With HSE06, we obtain for Cr3NbC4 [Fmm2, no. 42] a volume of 9 A^3/atom.
Calculations on HfBe2 [P6/mmm, no. 191] (+2.25% [11-20] uniaxial strain, lateral dimensions fixed) with MS0 yield a N(E) within ~0.2 eV of EF of 0.524 states/eV per atom, a ⟨vF⟩ of 4.951 10⁵ m/s, a strain energy Es of 5.248 meV atom⁻¹ and a uniaxial stress (tension positive) of 5.791 GPa.
With rSCAN, we obtain for Ni2In [Cmcm] a N(E) within ~0.2 eV of EF of 0.681 states/eV per atom.
With LDA, we obtain for SnCdSSe [Pmm2, no. 25] (remark: doubtful: it includes the strain energy of another functional's geometry) a ΔEf of -0.4 eV/atom.
Calculations on C3H6N8O6 [P-1, no. 2] (P = 1 GPa) with rVV10 (remark: doubtful) yield an effective mass of electrons of 8.91 mₑ.
With r²SCAN, we obtain for magnesium monosulfide (MgS) [R3m, no. 160] a volume of 23 A^3/atom. Experimentally, MgS (Fm-3m) has a volume of 17.61 Å³/atom (diffraction).
With PBEsol, we obtain for Al5AuMoTa [Pmm2, no. 25] a Debye temperature from elastic wave velocities of 445.9 K.
With PBEsol, we obtain for ZnHg4Se4Te [Imm2, no. 44] (biaxially strained by -1% in the (001) plane) a volume of 29 A^3/atom.
With MACE-MPA-0 (machine-learned potential), we obtain for Y2AgCd [P4/mmm] (+2.4% biaxial strain in the (001) plane) a volume of 26 A^3/atom.
Calculations on cobalt thiogallate (CoGa2S4) [P-3m1, no. 164] with r2SCAN+rVV10 yield a volume of 19 A^3/atom.
With BEEF-vdW, we obtain for Ga2AlCu3Te6 [Cm, no. 8] (Cm ordering, 40% unlike pairs) a N(E) within ~0.4 eV of EF of 0.175 states/eV per atom.
Calculations on Cd3BeS4 [R-3m] with PBEsol (remark: doubtful: the gap is so narrow that the bands may be inverted) yield a hole effective mass (harmonic mean over directions) of 0.478 mₑ.
With r²SCAN, we obtain for CoNiCu3 [Imm2] a N(E) within ~0.2 eV of EF of 0.491 states/eV per atom, an electron spin polarization in an energy window around EF of -36.09 % and a largest on-site spin moment of 1.990 μB.
Calculations on SnSb4Te7 [P-3m1, no. 164] with LDA (remark: doubtful: it includes the strain energy of another functional's geometry) yield a ΔEf of -0.1 eV/atom. As measured, it has a formation enthalpy of -202.4 kJ/mol (298 K, EMF measurements).
Calculations on TiCo6Ge5 [Cmmm] with r²SCAN yield a mass density of 8.673 g/cc, an average distance from each atom to its closest neighbor of 2.486 Å, an a-axis length of 4.079 Å, a lattice constant b of 12.46 Å, a c of 5.762 Å and an average Ge-site bond length (8 nearest neighbors) of 2.509 Å.
With PBEsol+SOC, we obtain for LaCrC2 [Amm2] a net magnetic moment μ of 0.3 μB/atom.